Simulation summary

When L12 Pt₃Sn (Pm3̄m) (+1% biaxial strain in the (111) plane, other dimensions held) is calculated with hybrid DFT (HSE06) (remark: without LO-TO splitting), the ω_max(Γ) is 166 1/cm.
When trigonal BaCu₂GeS₄ (P3₁21) (at 1 GPa) is calculated with DFT (r2SCAN) (remark: without LO-TO splitting), the ω_max(Γ) is 396 1/cm.
We ran PET-MAD-S 1.6 (machine-learned potential) on L12 PdCu₃ (at 3 GPa) (remark: without LO-TO splitting) and found that its ω_max(Γ) is 250 1/cm.
We ran DFT (r2SCAN) on tetragonal Sc₂Zr₂CoNiZn₂ (I4mm) (remark: without LO-TO splitting) and found that its ω_max(Γ) is 255 1/cm.
We ran DFT (PBEsol) on cubic BaSrCrTaO₆ (F4̄3m) (at 2 GPa) (remark: not the ground state; without LO-TO splitting) and found that its ω_max(Γ) is 822 1/cm.
When Au3Pd2 (Immm) is calculated with DFT (r2SCAN) (remark: without LO-TO splitting), the ω_max(Γ) is 170 1/cm.
We ran PET-OMAD-S (machine-learned potential) on rhombohedral cesium sodium lanthanum chloride CsNa₂LaCl₆ (R3) (remark: without LO-TO splitting) and found that its ω_max(Γ) is 228 1/cm.
We ran hybrid DFT (HSE06) on TiAuZnAl (F-43m) (remark: without LO-TO splitting) and found that its ω_max(Γ) is 231 1/cm.
We ran DFT (r2SCAN) on monoclinic SrInClBr₂ (P2₁/m) (remark: without LO-TO splitting) and found that its ω_max(Γ) is 185 1/cm.
When monoclinic barium lead sulfide BaPbS₂ (Pm) is calculated with DFT (PBEsol) (remark: without LO-TO splitting), the ω_max(Γ) is 207 1/cm.
When trigonal lanthanum copper indium oxide LaCu₂InO₄ (P3̄m1) (+3% biaxial strain in the (0001) plane) is calculated with hybrid DFT (HSE06) (remark: without LO-TO splitting), the ω_max(Γ) is 704 1/cm.
We ran DFT (PBEsol) on rhombohedral KScSeTe (R3m) (remark: without LO-TO splitting) and found that its ω_max(Γ) is 259 1/cm.
We ran DFT (PBEsol) on Mg2C3 (Pnnm) (+4.5% shear strain between [001] and [010]) (remark: without LO-TO splitting) and found that its ω_max(Γ) is 1745 1/cm.
We ran DFT (PBEsol) on rhombohedral Ti-In compound Ti₃In₂ (R3̄m) (remark: without LO-TO splitting) and found that its ω_max(Γ) is 235 1/cm.
When SrPbMgO2ICl (Cm) (on the lattice of SrPbCdO2ICl) is calculated with MACE-MPA-0 (machine-learned potential) (remark: without LO-TO splitting), the ω_max(Γ) is 543 1/cm.
We ran PET-MAD-S 1.6+D3(BJ) (machine-learned potential) on orthorhombic YTeBr (Pmmn) (+2% biaxial strain in the (001) plane) (remark: without LO-TO splitting) and found that its ω_max(Γ) is 190 1/cm.
We ran DFT (PBEsol) on MgCN2 (Pnma) (at 3 GPa) (remark: without LO-TO splitting) and found that its ω_max(Γ) is 2165 1/cm.
When hexagonal potassium calcium antimonide KCaSb (P6₃/mmc) is calculated with PET-OMAD-S (machine-learned potential) (remark: without LO-TO splitting), the ω_max(Γ) is 173 1/cm.
We ran DFT (PBEsol) on tetragonal beryllium zinc telluride BeZn₄Te₅ (I4̄m2) (remark: without LO-TO splitting) and found that its ω_max(Γ) is 457 1/cm.
We ran DFT (PBEsol) on monoclinic zirconium nickel silicide ZrNiSi (C2/m) (remark: without LO-TO splitting) and found that its ω_max(Γ) is 391 1/cm.
When CsSnCl2Br (Cm) is calculated with PET-MAD-S 1.6 (machine-learned potential) (remark: without LO-TO splitting), the ω_max(Γ) is 87 1/cm.
In experiments on Si (diamond cubic, Fd-3m) at ambient pressure, the highest zone-centre phonon is 520 cm⁻¹ (single crystal, micro-Raman). When monoclinic Si (P2₁/m) (at 4 GPa) is calculated with DFT (r2SCAN) (remark: without LO-TO splitting), the ω_max(Γ) is 578 1/cm.
When monoclinic Mg₂SnTe₂Se₂ (P2) (at 6 GPa) is calculated with DFT (r2SCAN) (remark: without LO-TO splitting), the ω_max(Γ) is 349 1/cm.
We ran DFT (PBEsol) on CaRu2Sb2 (I4/mmm) (on the lattice of LaRu2Sb2) (remark: without LO-TO splitting) and found that its ω_max(Γ) is 253 1/cm.